When ordered NaCl0.75Br0.25 in No. 139 (+1.5% biaxial strain in the (100) plane, other dimensions held) is calculated with HSE06@PBE, the computed smallest direct gap is 5.801 eV.

We ran HSE03 on 4H-GeC in No. 186 (started as P63mc (form 2)) and found that its computed smallest direct gap is 4.011 eV.

We ran HSE06 hybrid DFT on potassium yttrium titanium oxide (KYTi2O6) in No. 8 (on the lattice of KLaTi2O6) and found that its computed smallest direct gap is 4.217 eV.

When barium lead titanium oxide (BaPbTi2O6) in No. 25 (-2% uniaxial strain along [001]) is calculated with DFT (PBE), the computed smallest direct gap is 2.103 eV.

When defect chalcopyrite HgGa2Se4 (-1% biaxial strain in the (110) plane) is calculated with HSE06@PBE, the computed smallest direct gap is 1.752 eV. Experiment gives unstrained HgGa2Se4 (thiogallate, I-4) a smallest direct gap of 1.95 eV (300 K, optical).

We ran DFT (PBE) on 4H-SiC in No. 186 (-3.6% biaxial strain in the (0001) plane, other dimensions held) and found that its computed smallest direct gap is 3.199 eV. Measurements on unstrained SiC (cubic, F-43m) find a smallest direct gap of 6.0 eV (300 K).

When an ultrathin sheet of tin hafnium sulfide (SnHfS4) is calculated with DFT (PBE), the computed smallest direct gap is 1.056 eV.

We ran PW91 on lithium bismuth oxide (LiBiO3) in No. 148 (on the lattice of LiNbO3) and found that its computed smallest direct gap is 1.695 eV. When unstrained LiBiO3 (Pccn) is measured, the optical gap is 1.8 eV (diffuse reflectance).

When ordered Mg0.5Zn0.5Br2 in No. 10 is calculated with DFT-LDA, the computed smallest direct gap is 3.125 eV.

When sodium gallium selenide (NaGaSe2) in No. 140 is calculated with GW (G0W0@PBE), the computed smallest direct gap is 2.877 eV.

When cesium titanium fluoride (Cs2TiF6) in No. 164 (+0.75% biaxial strain in the (0001) plane) is calculated with PBE0, the computed smallest direct gap is 7.954 eV.

We ran HSE06@PBE on AgBiSeTe in No. 160 (-1.2% biaxial strain in the (11-20) plane) and found that its computed smallest direct gap is 1.483 eV.

We ran PBE+D3(BJ) on ordered GaSe0.625S0.375 in No. 156 and found that its computed smallest direct gap is 1.021 eV.

When Ca2PH in No. 187 (at 6 GPa) is calculated with HSE06@PBE, the computed smallest direct gap is 2.669 eV.

We ran r2SCAN+rVV10 on WMo3S4Se4 in P3m1 (+1% biaxial strain in the (0001) plane) and found that its computed smallest direct gap is 0.889 eV.

We ran B3LYP on layered hexagonal ScN and found that its computed smallest direct gap is 2.723 eV. In experiments on ScN (rock-salt, Fm-3m), the smallest direct gap is 2.1 eV.

When ordered W0.5Mo0.5S2 in No. 160 (+2% biaxial strain in the (0001) plane) is calculated with DFT-LDA, the computed smallest direct gap is 1.384 eV. When unstrained W0.5Mo0.5S2 (alloy, P63/mmc) is measured, the smallest direct gap is 1.85 eV (photoluminescence).

When potassium lanthanum oxide (KLaO2) in No. 166 is calculated with PBEsol+D3(BJ), the computed smallest direct gap is 3.674 eV.

We ran PBEsol0 on copper gallium scandium oxide (Cu2GaScO4) in No. 164 and found that its computed smallest direct gap is 4.338 eV.

We ran WC on gallium aluminum arsenide (GaAl2As3) in No. 44 (-3.6% uniaxial strain along [100]) and found that its computed smallest direct gap is 1.152 eV.

We ran r2SCAN meta-GGA on ordered Sn0.75Ge0.25O2 in No. 71 (+1% biaxial strain in the (100) plane) and found that its computed smallest direct gap is 1.626 eV.

We ran DFT (PBEsol) on CSi5N8 in No. 82 (-0.5% uniaxial strain along [001]) and found that its computed smallest direct gap is 2.471 eV.

We ran GLLB-SC on K2AgSbCl6 in Fm-3m and found that its computed smallest direct gap is 3.274 eV.

When ordered GeZr0.5Ti0.5O3 in No. 99 is calculated with SCAN, the computed smallest direct gap is 2.979 eV.

When BP in No. 187 is calculated with r2SCAN+rVV10, the computed smallest direct gap is 0.975 eV. When BP (F-43m) is measured, the smallest direct gap is 4.25 eV (film, photo- and electroreflectance).

We ran LAK on γ-TeO2 (+2% biaxial strain in the (100) plane) and found that its computed smallest direct gap is 3.651 eV. In experiments on unstrained TeO2 (alpha-TeO2 (paratellurite), P41212), the smallest direct gap is 3.79 eV (powder, diffuse reflectance spectroscopy).

When yttrium scandium indium nitride (Y3Sc3InN7) in No. 160 (-1.5% uniaxial strain along [0001]) is calculated with DFT (PBE), the computed smallest direct gap is 1.045 eV.

When Sn2ZrTiO6 in P4mm is calculated with DFT (PBEsol), the computed smallest direct gap is 1.856 eV.

When MgZnO2 in R-3m (-1.5% biaxial strain in the (0001) plane, other dimensions held) is calculated with HSE06@PBE, the computed smallest direct gap is 5.388 eV. Experiment gives MgZnO2 (alloy, P63mc) a band gap of 4.5 eV (film).

When spinel MgGa2O4 in No. 227 (-1% biaxial strain in the (001) plane) is calculated with HSE06@PBE, the computed smallest direct gap is 4.726 eV.

We ran DFT (PBEsol) on ordered AlP0.2As0.6Sb0.2 in No. 44 (+2.4% biaxial strain in the (001) plane, other dimensions held) and found that its computed smallest direct gap is 1.014 eV.

We ran GW (G0W0@LDA) on ordered Ge0.5Sn0.5O2 in No. 65 and found that its computed smallest direct gap is 2.447 eV.